1. Sr2TiSnO6 in P4/mmm, No. 123: HSEsol calculated band gap 3.29 eV
2. C14 HfAl2, biaxially strained by +2% in the (0001) plane: SCAN calculated band gap 0.00 eV
3. Ni4MgSn in P-6m2, at 10 GPa: rSCAN calculated band gap 0.00 eV
4. LaY5Ta2O14 in C2/m, No. 12: HSE06@PBE calculated band gap 5.41 eV
5. LuRu3C in Pm-3m, No. 221: r2SCAN+SOC calculated band gap 0.00 eV
6. ZrSiO4 in F-43m, No. 216: PBE0@PBE calculated band gap 7.22 eV [measured: ZrSiO4 (I41/amd): band gap 7.1 eV (estimate from synchrotron-excited luminescence spectra)]
7. NaI in Fm-3m, +1% biaxial strain in the (111) plane, other dimensions held: PBE0 calculated band gap 5.36 eV [measured: unstrained NaI (Fm-3m): band gap 5.9 eV]
8. NaO in Immm, No. 71, biaxially strained by -2.4% in the (010) plane: HSE06@PBE calculated band gap 3.81 eV
9. LaTaO4 in Cmmm: DFT-HSE06 calculated band gap 3.88 eV
10. HfReS2Se2 in P3m1, No. 156, biaxially strained by +3% in the (0001) plane: PBE+D3(BJ) calculated band gap 0.00 eV
11. ZrTiN2 in P-6m2: DFT-r2SCAN calculated band gap 0.00 eV
12. Sn2ScTaO6 in Fm-3m, No. 225, pressure: 5 GPa: DFT-PBE calculated band gap 1.87 eV